We ran GGA-PBE on Ga₃PAsSb (Cm) (keeping the In₃PAsSb lattice) and found that its mean nearest-neighbour (NN) spacing is 2.641 angstrom and its Ga-site bond length averaged over the 4 nearest neighbours is 2.712 angstrom.

We ran HSE on TiWO₅ (I4mm) (at a pressure of 9 GPa) and found that its computed bandgap energy is 2.18 eV.

When BiSe (bismuth monoselenide) (P2₁/c) is calculated with PBE+D3(BJ), the min. NN distance for Bi is 2.762 angstrom.

We ran rSCAN on MgCd3Cu2O6 (P3m1) (+1.6% biaxial strain in the (0001) plane) and found that its average DOS within approximately ±0.4 eV of the Fermi level is 0.267 states/eV per atom.

When ZrNb₂CN₂ (P3m1) is calculated with PET-OMAD-S (machine-learned potential), the isotropic shear modulus μ (Hill approximation) is 130.8 GPa, the E_VRH is 337.2 GPa, the elastic stiffness coefficient c11 is 433.1 GPa, the elastic stiffness coefficient c12 is 152.3 GPa, the elastic stiffness coefficient c13 is 209.9 GPa and the elastic stiffness coefficient c33 is 381.1 GPa.

When LaLuB6C6 (R3m) is calculated with PBE+D3 (remark: doubtful: it includes the strain energy of another functional's geometry), the formation energy is -0.06 eV/atom.

When Sc (scandium) (Im3̄m) is calculated with SevenNet-0 (machine-learned potential), the elastic stiffness coefficient c11 is 39.02 GPa, the elastic stiffness coefficient c12 is 43.29 GPa and the elastic stiffness coefficient c44 is 12.44 GPa.

When La2NiSiSe6 (P4/mmm) is calculated with r²SCAN, the average DOS within approximately ±0.2 eV of the Fermi level is 0.375 states/eV per atom.

When Li2CaSi2O6 (R-3) is calculated with MACE-MPA-0 (machine-learned potential), the elastic stiffness coefficient c44 is 1.30 GPa and the Poisson's ratio (Voigt–Reuss–Hill average) is 0.342.

When Hg₃Te₂S (P3̄m1) (keeping the In₃Te₂S lattice) is calculated with r²SCAN, the mean nearest-neighbour (NN) spacing is 2.989 angstrom and the Hg-site bond length averaged over the 6 nearest neighbours is 3.028 angstrom.

We ran B3LYP+D3(BJ) on zinc-blende cadmium(II) telluride (F4̄3m) ([001] axis strained uniaxially by +2.4%) (remark: doubtful: it includes the strain energy of another functional's geometry) and found that its strain energy is 1.051 meV atom⁻¹.

We ran GGA-PBEsol on Mn₂CoNiP₂ (P2₁/m) (under +3% shear between [001] and [010]) and found that its mean nearest-neighbour (NN) spacing is 2.218 angstrom, its d_min(Ni–first shell) is 2.171 angstrom and its maximum distance from Ni to its first-shell neighbors is 2.734 angstrom.

We ran PET-MAD-S 1.6 (machine-learned potential) on SnGe4Se2Te3 (Cm) and found that its formation energy is -0.12 eV/atom.

When CaZrTa₂O₈ (C2) (-1.5% biaxial strain parallel to (100)) is calculated with MACE-MPA-0 (machine-learned potential), the strain energy is 5.547 meV atom⁻¹ and the average in-plane normal stress (+ tensile, − compressive) is -5.023 GPa.

We ran GGA-PBE on Sc4Sb2O (I4/mmm) and found that its formation energy is -1.42 eV/atom.

When ordered Si₀.₅Sn₀.₅ (P6₃mc) is calculated with GFN1-xTB (tight binding) (remark: without LO-TO splitting), the ω_max(Γ) is 361 cm⁻¹.

We ran LDA on Sc2GaN3 (I4/mmm) and found that its formation energy is -1.61 eV/atom.

When ordered Si₀.₅Ge₀.₅ (P6₃/mmc) is calculated with GGA-PBE (remark: doubtful: it includes the strain energy of another functional's geometry), the energy relative to the Cm phase is 344.5 meV atom⁻¹.

We ran optB88-vdW on InSbS4 (Cmmm) (remark: doubtful) and found that its average DOS within approximately ±0.2 eV of the Fermi level is 0.216 states/eV per atom.

We ran MACE-MPA-0 (machine-learned potential) on MoSiC2 (P63mc) (-1% biaxial strain in the (0001) plane) (remark: without LO-TO splitting) and found that its ω_max(Γ) is 677 cm⁻¹.

When Zr3SiO8 (R-3m) is calculated with GGA-PBEsol, the volumetric mass density is 5.870 g/cm³, the mean nearest-neighbour (NN) spacing is 2.045 angstrom, the unit-cell parameter a is 3.565 angstrom, the unit cell dimension c is 33.14 angstrom and the Si-site bond length averaged over the 8 nearest neighbours is 2.022 angstrom.

We ran MEAM (force field) on MnFeNi₆ (P4/mmm) (+1.2% biaxial strain parallel to (110)) and found that its atomic volume is 11.4 A^3/atom.

When HgAlGaSe₄ (I4̄) is calculated with r²SCAN, the electron effective mass is 0.18 mₑ.

We ran GGA-PBEsol on ordered Al₂Te₀.₅Se₀.₅P (Fmm2) (at a pressure of 3 GPa) and found that its maximum distance from Al to its first-shell neighbors is 2.647 angstrom and its volumetric change is -7.045 %.

We ran GGA-PBEsol on ordered Sc₀.₂₅In₀.₇₅N (P3m1) (remark: doubtful) and found that its total (electronic + ionic) dielectric constant is 15.0.

When Co₄NiSi₁₀ (Immm) (at a pressure of 8 GPa) is calculated with r²SCAN, the atomic volume is 12.1 A^3/atom.

We ran SCAN on Ag2AuSn (P3m1) and found that its average v_F is 10.35 10⁵ m/s.

When elpasolite Cs2LiYCl6 (Fm-3m) is calculated with GGA-PBEsol, the atomic volume is 27.8 A^3/atom. As measured, it has a volume of 28.82 Å³/atom (diffraction).

When Li₂BiSbO₆ (R3) (+1.6% biaxial strain parallel to (0001)) is calculated with PBE0@PBE, the computed bandgap energy is 3.72 eV.

When CoCuSb₆ (Pmn2₁) (+4.5% [010] uniaxial strain, lateral dimensions fixed) is calculated with PBE+D3(BJ), the average DOS within approximately ±0.4 eV of the Fermi level is 0.527 states/eV per atom, the strain energy is 12.48 meV atom⁻¹ and the uniaxial stress (+ tensile, − compressive) is 3.730 GPa.

When WSTe (Pm) (-3% [010] uniaxial strain, lateral dimensions fixed) is calculated with LDA, the average DOS within approximately ±0.4 eV of the Fermi level is 0.295 states/eV per atom.

We ran SevenNet-0 (machine-learned potential) on PbCdSeTe (R3m) ([112̄0] axis strained uniaxially by +1.5%) and found that its atomic volume is 29.2 A^3/atom.